Computed values

With PET-OMat-S (machine-learned potential), we obtain for monoclinic NbTaHfN3 (space group P21/m) a volume of 11.2 Å³ per atom.
With MACE-MPA-0 (machine-learned potential), we obtain for rhombohedral Zr3Hf4N7 (space group R-3m) (+0.5% strain applied along the [0001] axis) a volume of 11.9 Å³ per atom.
With GFN1-xTB (tight binding), we obtain for trigonal Al3P2As (space group P-3m1) a volume of 17.0 Å³ per atom.
Calculations on tetragonal Ni3PtCo3W (space group P-4m2) with DFT-PBEsol yield a volume of 11.5 Å³ per atom.
Calculations on monoclinic AgP2 (space group P21/c) with DFT-PBE yield a volume of 19.3 Å³ per atom. Experiment gives it a volume of 18.76 Å³/atom (diffraction).
Calculations on tetragonal ordered Cs0.5K0.5Br0.5I0.5 (space group P4mm) ((100) plane strained biaxially by -2%) with DFT-PBEsol yield a volume of 45.6 Å³ per atom.
Calculations on wurtzite BeO (space group P63mc) (-0.8% strain applied along the [0001] axis) with DFT-PBEsol yield a volume of 6.9 Å³ per atom. In the lab, unstrained BeO (P63mc) shows a volume of 6.90 Å³/atom (diffraction).
With DFT-r2SCAN, we obtain for hexagonal AsTe (space group P63/mmc) (starting model isostructural with NiAs) a volume of 25.9 Å³ per atom.
Calculations on rock-salt SnTe with DFT-PBEsol yield a volume of 30.9 Å³ per atom. When SnTe (Fm-3m) is measured, the volume is 31.45 Å³/atom (diffraction).
With PET-OMat-S+D3(BJ) (machine-learned potential), we obtain for trigonal ordered Ga0.125Al0.875N (space group P3m1) (external pressure of 1.5 GPa) a volume of 10.5 Å³ per atom.
With PET-OMat-S (machine-learned potential), we obtain for rhombohedral SnPbSe2 (space group R-3m) a volume of 28.9 Å³ per atom.
With PET-OMat-S (machine-learned potential), we obtain for tetragonal Pb3STe2 (space group I4/mmm) a volume of 32.8 Å³ per atom.
With DFT-PBEsol, we obtain for trigonal Cu5AuI6 (space group P3m1) ((11-20) plane strained biaxially by +2%) a volume of 28.1 Å³ per atom.
With MACE-MPA-0 (machine-learned potential), we obtain for trigonal ordered In0.5Ga0.5Sb (space group P3m1) a volume of 32.9 Å³ per atom.
With rev-vdW-DF2, we obtain for orthorhombic FeAgH4 (space group Cmmm) a volume of 8.3 Å³ per atom.
With DFT-PBE, we obtain for ZnSnPBi (space group Pmm2) a volume of 29.1 Å³ per atom.
With DFT-r2SCAN, we obtain for Sc2InN3 (space group Immm) (-3.6% uniaxial strain along [100]) a volume of 11.6 Å³ per atom.
With DFT-PBEsol, we obtain for monoclinic MoHfO5 (space group Pm) ((001) plane strained biaxially by +1.5%) a volume of 13.7 Å³ per atom.
Calculations on hexagonal Sm (space group P63/mmc) with DFT-PBE yield a volume of 38.6 Å³ per atom. As measured, it has a volume of 33.79 Å³/atom (diffraction).
With DFT-r2SCAN, we obtain for zinc-blende InSb (space group F-43m) a volume of 35.2 Å³ per atom. When InSb (F-43m) is measured, the volume is 33.98 Å³/atom (diffraction).
Calculations on monoclinic ordered Ta0.5Nb0.5N (space group Cm) with MACE-MPA-0 (machine-learned potential) yield a volume of 10.9 Å³ per atom.
Calculations on orthorhombic Nb2Pd3Se8 (space group Pbam) (external pressure of 1.5 GPa) with SevenNet-0 (machine-learned potential) yield a volume of 21.9 Å³ per atom.
Calculations on ScLuAl2O6 (space group P21/c) with SCAN yield a volume of 11.0 Å³ per atom.
With DFT-PBEsol, we obtain for monoclinic ordered Ga0.5Al0.5As0.5Sb0.5 (space group C2/m) a volume of 20.3 Å³ per atom.
Calculations on D022 Al3Ti with PET-MAD-S 1.6 (machine-learned potential) yield a volume of 15.6 Å³ per atom.
Calculations on zinc-blende GaP (space group F-43m) with DFT-r2SCAN yield a volume of 20.3 Å³ per atom. Experiment gives it a volume of 20.24 Å³/atom (diffraction).
Calculations on Fe2Ni (space group P-3m1) (-2.4% biaxial strain in the (0001) plane) with EAM (force field) yield a volume of 10.6 Å³ per atom.
With SevenNet-l3i5 (machine-learned potential), we obtain for monoclinic NbHfSi2O8 (space group P2) a volume of 11.1 Å³ per atom.
Calculations on rhombohedral ordered BiSbS1.5Se1.5 (space group R3m) (external pressure of 4 GPa) with optB88-vdW yield a volume of 25.5 Å³ per atom.
With DFT-PBEsol, we obtain for In (space group Pm-3m) a volume of 27.3 Å³ per atom. When In (I4/mmm) is measured, the volume is 26.14 Å³/atom (diffraction).
With DFT-PBEsol, we obtain for Zn2HgSeTe2 (space group P3m1) a volume of 28.2 Å³ per atom.
Calculations on orthorhombic MoWNbSi6 (space group Fmm2) with rev-vdW-DF2 yield a volume of 14.0 Å³ per atom.